Simulation summary

Crystal, Space group, Functional, Result, observed
AlB2-type zirconium diboride, -, BLYP, incompressibility 221 GPa, bulk modulus 215 GPa (AlB2 type)
orthorhombic PrPt, #62, "PET-OMat (a learned potential that was trained on PBE), at its own relaxed structure and not DFT's", ΔHf -1.1 eV/atom, "PrPt (Cmcm): formation enthalpy -206.9 kJ/mol (298 K, high temperature calorimetry)"
tetragonal Na3MoO4Cl, #129, SCAN, average volume per atom 16 Å³/atom, "volume 16.66 Å³/atom (296 K, diffraction)"
rocksalt yttrium monosulfide, -, r2SCAN+rVV10, G (polycrystalline average) 49.6 GPa; polycrystalline Young's modulus E 128 GPa; isotropic Poisson's ratio 0.293; elastic stiffness constant C11 254 GPa; elastic stiffness constant C12 28.1 GPa; elastic stiffness constant C13 28.1 GPa, "shear modulus 48.9 GPa (from the elastic constants, on a single crystal), Young's modulus 125.5 GPa (single crystal, isotropic average of ultrasonic single-crystal elastic constants), Poisson's ratio 0.284 (single crystal, isotropic average of ultrasonic single-crystal elastic constants), C11 250 GPa, C12 20 GPa"
nickelphosphide (trinickel phosphide), -, HSEsol, incompressibility 224 GPa, "bulk modulus 195 GPa (295 K, synchrotron XRD in a diamond anvil cell with neon)"
trigonal tellurium, #152, DFT (PBE), calculated VBM–CBM gap 0.2 eV, band gap 0.33 eV
B1 lithium fluoride, -, vdW-DF-cx, average volume per atom 8 Å³/atom, volume 8.17 Å³/atom (diffraction)
V, Im-3m, r2SCAN meta-GGA, crystal cohesive energy 4.65 eV/atom, "cohesive energy 123 kcal/mol, or 5.33 eV per atom (bcc, heat of sublimation)"
hcp yttrium, #194, HSE06+D3, incompressibility 44 GPa, "bulk modulus 41.6 GPa (hexagonal, single crystal, 75 K, Reuss value from single-crystal elastic constants)"
full-Heusler Ni2HfSn, Fm-3m, DFT (PBEsol), lattice parameter a 6.199 Å, "a = 6.237 Å (AlCu2Mn type, powder)"
cubic gadolinium oxide, #206, r2SCAN meta-GGA, total magnetic moment per atom 0.0 Bohr magnetons per atom, -
Tl2Hg3Te4, C2/c, vdW-DF2, lattice parameter a 13.839 Å; unit cell dimension b 7.693 Å; c 15.277 Å; β 117.98 °, -